Simulation summary

orthorhombic tridymite (SiO2) (space group C2221, No. 20)
functional: PET-OMat-S (machine-learned potential)
volume: 16 Å³ per atom
expt.: volume 15.08 Å³/atom (diffraction)

HfMoN2 (space group P-3m1)
functional: MACE-MPA-0 (machine-learned potential)
volume: 11 Å³ per atom

rock-salt LiBr (space group Fm-3m)
functional: PW91
volume: 21 Å³ per atom
expt.: volume 20.81 Å³/atom (diffraction)

ZrSe2 (space group P-3m1, No. 164)
functional: LDA
volume: 23 Å³ per atom

LuCoTeSe (space group P3m1, No. 156)
functional: PET-OMat-S (machine-learned potential)
remark: doubtful: it relaxed to a cell whose proportions differ from the given one's by over 8%
volume: 23 Å³ per atom

MnPS3 (space group C2/m), +1.6% biaxial strain in the (001) plane
functional: rev-vdW-DF2
volume: 20 Å³ per atom

NaMgGaO3 (space group C2/c, No. 15)
functional: PBE
volume: 12 Å³ per atom

BaFeCoAs2 (space group I-4m2, No. 119), biaxial ε∥ = -2.4%, (100) plane
functional: PBE
volume: 19 Å³ per atom

FeI3O9 (space group P63)
functional: MACE-MPA-0 (machine-learned potential)
remark: not the ground state
volume: 17 Å³ per atom

GaAlNSb (space group Pmm2, No. 25)
functional: SevenNet-0 (machine-learned potential)
remark: doubtful: it relaxed to a cell whose proportions differ from the given one's by over 8%
volume: 19 Å³ per atom

TaSbO5 (space group Cmmm, No. 65), at p = 5 GPa
functional: PET-OMAD-S (machine-learned potential)
volume: 18 Å³ per atom

ScGaO3 (space group C2/m, No. 12), biaxial ε∥ = +1.2%, (010) plane
functional: PBE
volume: 12 Å³ per atom

Ge4SSe2Te (space group Pm, No. 6), ε_[100] = +3.6%, uniaxial
functional: rev-vdW-DF2
volume: 24 Å³ per atom

W2Mo (space group Cmme, No. 67)
functional: r2SCAN
volume: 16 Å³ per atom

YTaO4 (space group Cmc21, No. 36), at p = 10 GPa
functional: PBEsol
volume: 12 Å³ per atom
expt.: YTaO4 (P2/c) at ambient pressure: volume 12.21 Å³/atom (diffraction)

Heusler AuAgZn2
functional: PBE+D3(BJ)
volume: 15 Å³ per atom
expt.: volume 15.60 Å³/atom (diffraction)

GaAlSb2 (space group P3m1)
functional: PET-MAD-S 1.6 (machine-learned potential)
volume: 29 Å³ per atom

Fe4PtNi3 (space group C2/m, No. 12), biaxial ε∥ = +2%, (001) plane
functional: PET-OMat-S (machine-learned potential)
volume: 12 Å³ per atom

Li3Ag3PAs (space group P3m1, No. 156)
functional: PBE
volume: 17 Å³ per atom

ordered Sn0.5Si0.5O2 (space group P2, No. 3), ε_[010] = +1.5%, uniaxial
functional: PBEsol
volume: 15 Å³ per atom

MoN (space group P63/mmc), +1.6% uniaxial strain along [11-20]
functional: SevenNet-0 (machine-learned potential)
volume: 10 Å³ per atom
expt.: unstrained MoN (P63mc): volume 10.01 Å³/atom (diffraction)

TiAl2 (space group Cmmm)
functional: PBE
volume: 16 Å³ per atom
expt.: volume 16.09 Å³/atom (diffraction)

Ag6InSn (space group Pmm2, No. 25)
functional: r2SCAN
volume: 19 Å³ per atom

Al3PAs2 (space group Imm2)
functional: r2SCAN+D3(BJ)
volume: 22 Å³ per atom